Simulation summary

| formula | space group | system | method | result | measured |
|---|---|---|---|---|---|
| ordered Hf0.5Zr0.5C | P4/mmm | Zr_Hf[0] center, 32-atom supercell | DFT-PBE | mean outward displacement of first-shell atoms from the defect site 0.013 angstrom; maximum change in position of a host atom 0.013 angstrom | - |
| cuprite dicopper oxide(1 1 1) surface | - | 9.8 Å thick | HSEsol | theoretical Eg 1.90 eV | bulk Cu2O (cuprite, Pn-3m): band gap = 2.17 eV (single crystal, 1.2 K, optical absorption) |
| γ-indium(II) selenide | R3m | free-standing 2D crystal, number of layers: 2 | r2SCAN+D4 | conduction band minimum below the vacuum level 4.46 eV | InSe (layered, R3m): electron affinity = 4.45 eV (few layers) |
| Lu2Si3N4O3 | P-421m | - | DFT-PBE | volume 11.7 Å³ per atom | - |